First-principles data

Experiment gives CaC4O4 (I41/amd) a = 6.878, c = 10.201 Å (SrADC type, tetragonal, 300 K, X-ray diffraction).
Q: What does HSE06 give for CaC4O4 (I41/amd)?
A: The cell length a is 6.936 Å, the c-axis length is 10.24 Å, the ρ_calc is 2.050 g/cc and the mean distance to the closest neighbouring atom is 1.367 Å.

Q: What does SCAN give for B1 Co6 Hf2 (Fm-3m) (+0.75% biaxial strain in the (001) plane)?
A: The electronic density of states near the Fermi level (within about 0.2 eV) is 0.265 states/eV per atom, the DOS spin polarization near EF is -86.57 % and the maximum site-projected spin moment is 0.781 μB.

When unstrained Cr1 Pt1 (CuAuI type, P4/mmm) is measured, the ordered moment is 2.24 μB (for Cr, 300 K, atomically ordered).
Task: estimate the BEEF-vdW result for Cr1 Pt1 (Pmma) (-3% biaxial strain in the (001) plane).
Answer: electronic density of states near the Fermi level (within about 0.4 eV) 0.974 states/eV per atom and maximum site-projected spin moment 2.074 μB

Task: estimate the r²SCAN result for Fe2 O12 Te3 (P21/c) (remark: not the ground state).
Answer: magnetic moment per atom 0.59 Bohr magnetons per atom

Experiment gives unstrained URe2 (P63/mmc) a volume of 18.24 Å³/atom (diffraction).
Q: What does PBEsol give for URe2 (P63/mmc) (+3% uniaxial strain along [0001])?
A: The mean atomic volume is 17.7 Å^3/atom.

Task: estimate the PBEsol result for Ag7 Cu1 (R-3m) (-3% biaxial strain in the (0001) plane).
Answer: electronic density of states near the Fermi level (within about 0.2 eV) 0.259 states/eV per atom and mean biaxial stress (tension positive) -7.645 GPa

Task: estimate the HSE06 result for Al5 In1 P1 Sb5 (P3m1).
Answer: calculated electronic band gap 0.39 eV

Q: What does r²SCAN give for Al2 Cu3 Fe1 Hf2 (P3m1)?
A: The mean atomic volume is 14.8 Å^3/atom.

Q: What does PBEsol give for PbSnZnSe3 (P21/m)?
A: The mean atomic volume is 26.9 Å^3/atom.

Q: What does PBEsol+DMFT give for Ag1 Cu2 Ga1 S4 (Pmn21) (on the lattice of AgCd2GaS4)?
A: The calculated electronic band gap is 0.00 eV.

Experiment gives unstrained CuCr2S4 (spinel, Fd-3m) a saturation moment per atom of 0.71 μB (approximate value).
Task: estimate the PBEsol result for CuCr2S4 (I41/amd) (+2% biaxial strain in the (001) plane).
Answer: magnetic moment per atom 0.72 Bohr magnetons per atom

Q: What does LDA give for Ca1 Cs2 Cu2 S4 (C2/m)?
A: The mean atomic volume is 23.1 Å^3/atom.